Task: estimate the DFT-r2SCAN result for a (132)-oriented HgCd₂S₃ surface (space group #44).
Answer: surface energy γ 0.39 J m-2

Q: What does perturbation theory (r2SCAN) give for Lu₂SeS₂ (space group #71)?
A: The ε∞ used in AMSET is 6.0.

Q: What does an optimally tuned hybrid with spin-orbit coupling give for La₂BeO₄ (space group #62)?
A: The calculated electronic band gap is 6.00 eV.

Task: estimate the DFT-r2SCAN result for a (121)-oriented Ti₄Al surface (space group #74).
Answer: surface energy γ 1.98 J m-2

Q: What does r2SCAN+U give for Li₂Co(CO₃)₂ (space group #43)?
A: The highest magnetic moment on any atom is 2.59 Bohr magnetons, the Js is 0.00 T and the E(lowest non-FM order) − E(FM) is -1 meV per magnetic atom.

Task: estimate the DFT-r2SCAN result for Ba3Hf2O7 (space group I4/mmm).
Answer: net magnetization 0.00 Bohr magnetons per atom

Q: What does DFT-HSE06 give for YAl₇N₈ (space group #8)?
A: The calculated electronic band gap is 4.53 eV.

Q: What does DFT-PBEsol give for a (101̄1)-oriented SrPd₆Sn₄ surface (space group #187)?
A: The surface energy γ is 1.07 J m-2.

Task: estimate the DD-RSH-CAM with spin-orbit coupling result for CsCuZrS₃ (space group #63).
Answer: calculated lowest direct band-to-band transition energy minus band gap in DD-RSH-CAM 0.00 eV

Q: What does HSE06+D3 give for InSe₂ (space group #12)?
A: The net magnetization is 0.00 Bohr magnetons per atom.

Task: estimate the PBEsol, with HSE06's band energies result for MoSeS (space group P-3m1).
Answer: electron weighted mobility μw (mobility × DOS mass^(3/2)) 480 cm2/V·s and electron mobility along the c axis of a tetragonal, trigonal or hexagonal crystal 24 cm2/V·s

Task: estimate the DFT-HSE06 result for ScSeS (space group #2).
Answer: calculated Eg^dir 1.86 eV and calculated band gap including spin-orbit coupling 1.79 eV

Task: estimate the HSEsol result for ZnSiAsP (space group I212121).
Answer: V/N 19.8 Å^3/atom

Task: estimate the r2SCANh, of the electrons alone, at long wavelengths result for Ba4Ta2O9 (space group P63/m).
Answer: optical anisotropy Δn 0.098 and refr. index 1.871

Task: estimate the DFT-HSE06 result for BaCu2O4 (space group I41/a).
Answer: maximum phonon frequency ω_max at Γ (HSE06, no NAC) 671 cm⁻¹, IR intensity of the strongest mode (HSE06) 1339 km/mol per formula unit, total IR intensity per unit volume (HSE06) 39.48 km/mol per Å³, strongest IR line intensity normalized to the sum of all IR intensities, calculated with HSE06 37 % and HSE06 frequency of the most intense IR mode 638 cm⁻¹

Q: What does r2SCAN+rVV10 give for KTbCdTe₃ (space group #63)?
A: The bulk modulus B is 23 GPa.

Task: estimate the DFT-r2SCAN result for zircon-type terbium vanadate.
Answer: a-axis lattice thermal conductivity at 300 K (r2SCAN, phonon BTE) 7.88 W/mK, κL along b at 300 K (r2SCAN, phonon BTE) 7.88 W/mK, lattice thermal conductivity along [001] at 300 K obtained by solving the BTE with r2SCAN force constants 10.03 W/mK, Λ at κ_cum/κL = 0.5 (r2SCAN phonon BTE, 300 K) 40.1 nm, isotropic average of the lattice thermal conductivity tensor at 300 K without isotopic disorder (phonon Boltzmann equation, r2SCAN meta-GGA) 8.60 W/mK and four-phonon scattering fraction for heat-carrying modes at 300 K from the Boltzmann transport equation with r2SCAN 6.0 %

Q: What does DFT-r2SCAN give for Ti2Ni2In (space group P42/mnm)?
A: The 300 K resistivity of 8-nm-wide square nanowires from r2SCAN, corrected for spin-orbit interaction where applicable is 39.8 μΩ-cm, the Drude relaxation time at 300 K (r2SCAN, with any spin-orbit correction) is 8.5 fs, the r2SCAN Ziman electron-phonon resistivity at 77 K, SOC-corrected where applicable is 9.52 μΩ-cm, the plasma energy ħω_p calculated with r2SCAN, including any SOC shift is 3.08 eV, the relative increase in electron-phonon resistivity with temperature at 300 K in r²SCAN (spin-orbit correction included, if any) is 0.363 % per K and the r2SCAN electrical resistivity anisotropy ratio (max/min, including any SOC correction) is 2.94.

Task: estimate the r2SCAN+U, with HSE06's ε∞ result for ZrV₂O₆ (space group #8).
Answer: highest zone-centre phonon wavenumber with the longitudinal-optical (LO) correction 941 cm⁻¹

Task: estimate the DFT-r2SCAN result for Ba2CaUO6 (space group P21/c).
Answer: phonon thermal conductivity κph in the direction where it is highest, from the Boltzmann equation with r2SCAN at 300 K 1.65 W/mK

Q: What does DFT-r2SCAN give for ScPdAl (space group #189)?
A: The ρ is 5.65 g/cm^3, the formation energy ΔEcp relative to the most competing phases is 16 meV/atom, the cohesive energy is 4.78 eV atom⁻¹ and the DOS at EF is 0.69 per eV per atom.

Q: What does anisotropic Eliashberg theory in r2SCAN give for Nb3Mo2Ru (space group Cmmm)?
A: The anisotropic Eliashberg Tc (r2SCAN, with any spin-orbit correction) is 0.3 K.

Task: estimate the r2SCAN+rVV10 result for NbSeS (space group P-3m1).
Answer: minimum plasma frequency over polarization directions 1.18 eV, plasma frequency anisotropy ωp,mid/ωp,max along the principal axes 1, solar absorptance of a flat surface 67 %, light transmittance τv of a layer of thickness 10 nm under daylight illumination 49 %, localised surface plasmon Q factor (−ε1/ε2) for 633 nm light 0.00 and reflectivity R(λ = 633 nm) 31 %

Task: estimate the r2SCAN+rVV10 result for InSnSb (space group #44).
Answer: formation energy 0.00 eV atom⁻¹

Task: estimate the Boltzmann equation in r2SCAN+U, with Cs's mass set to 39 result for CsGdHgTe₃ (space group #63) (temperature: 300, mass of: Cs, mass: 39.0) (remark: without scattering by spins).
Answer: r2SCAN+U Boltzmann-transport lattice thermal conductivity κ_lat at 300 K, averaged over x, y and z, with the mass of one element artificially changed 0.69 W/mK, largest eigenvalue of the κl tensor at 300 K (Peierls–Boltzmann equation, r2SCAN+U, mass of one species rescaled) 1.02 W/mK, lowest directional κL at 300 K (r2SCAN+U, phonon BTE, one element's mass altered) 0.29 W/mK, max/min anisotropy of κ_lat at 300 K from the r2SCAN+U phonon BTE with mass substitution on one element 3.55, directionally averaged lattice thermal conductivity of the isotopically pure crystal at 300 K from the Boltzmann transport equation using r²SCAN+U, with an altered atomic mass for one element 0.69 W/mK and a-axis phonon thermal conductivity κph at T = 300 K (Boltzmann transport, r2SCAN with Hubbard U, one element's mass artificially changed) 1.02 W/mK

Task: estimate the r2SCAN+rVV10 result for CaNiIn2 (space group Cmcm).
Answer: rigidity modulus 36 GPa and Young modulus 92 GPa

Q: What does DFT-PBEsol give for BaCaPb (space group #62) (carriers: electrons, per-atom: 0.05)?
A: The SC transition temperature (electron-doped, 0.05 e⁻/atom) is 0.5 K, the critical temperature for superconductivity in anisotropic theory under n-type doping of 0.05 electrons per atom is 0.5 K, the electron-phonon coupling constant λ at a doping of 0.05 electrons per atom is 0.43 and the ω_log at an electron doping of 0.05 e/atom is 7.4 meV.

Task: estimate the r2SCAN+rVV10 result for AgCd₂AlSe₂S₂ (space group #8).
Answer: bulk modulus B 53 GPa

Q: What does DFT-HSE06 give for YSb(PO₄)₂ (space group #119)?
A: The V/N is 12.2 Å^3/atom.

Task: estimate the DFT-r2SCAN result for a (011̄2)-oriented Ca₃SnN₃ surface (space group #148).
Answer: surface energy γ 0.81 J m-2

Q: What does optB86b-vdW give for 1T-palladium disulfide?
A: The V/N is 17.2 Å^3/atom.
In the lab, PdS2 (Pbca) shows a volume of 18.99 Å³/atom (diffraction).

Q: What does Boltzmann equation in r2SCAN give for Ba₃In₂P₄ (space group #15)?
A: The proportion of κL due to wave-like phonon tunnelling at 300 K (Boltzmann equation, r2SCAN) is 9.61 %, the maximum-to-minimum directional phonon thermal conductivity ratio at 300 K from the r²SCAN functional is 1.21, the smallest principal value of the lattice thermal conductivity tensor at 300 K calculated with the r²SCAN functional is 1.21 W/mK, the mean phonon Γ/ω (r2SCAN, 300 K) is 2.2 % and the BTE-calculated mean phonon thermal conductivity κph at 300 K using the r²SCAN functional is 1.37 W/mK.